First-principles data

PBE0@PBE gives tetragonal Ca3BN3 (space group P4/mmm, no. 123) a calculated VBM–CBM gap of 2.25 eV.

DFT-LDA gives In2Ga4PSb4As (space group Pm) an enthalpy of mixing ΔH_mix from the Pm end members In2Ga4PAs5 and In2Ga4PSb5 of 12.68 meV atom⁻¹.

DFT-LDA gives an ultrathin sheet of ordered GeSe0.75S0.25 an ionization potential of 4.45 eV.

DFT (PBEsol) gives a (110)-oriented zincblende BiIn surface (7.3-Å-thick slab) (remark: doubtful: it includes the strain energy of another functional's geometry) a γ_surf of 0.35 J m⁻².

Experimentally, AgGaO2 (Pna21) has a volume of 13.59 Å³/atom (293 K, diffraction). r2SCAN meta-GGA predicts that alpha-AgGaO2 (space group R-3m) has a mean atomic volume of 12.0 A^3/atom.

DFT (PBE) gives a platinum dopant on a rhodium site in hexagonal RhRu4 (space group P6_3/mmc, no. 194) (Pt doping level: 16.7%) a density of states within about 0.4 eV of the Fermi energy of 0.976 states/eV per atom.

DFT (PBEsol) gives a (110)-oriented tetragonal NbP surface (space group I4_1md, no. 109) (3.5-Å-thick slab) a mean nearest-neighbour distance of 2.443 Å, an extent of the slab's atomic coordinates along the surface normal of 2.767 Å and a shortest nearest-neighbor distance of 2.423 Å.

MACE-MPA-0 (machine-learned potential) gives a manganese dopant on a copper site in cubic PtCu3 (space group Pm-3m, no. 221) (1 in every 24 substituted) a ΔE_sub of -0.35 eV.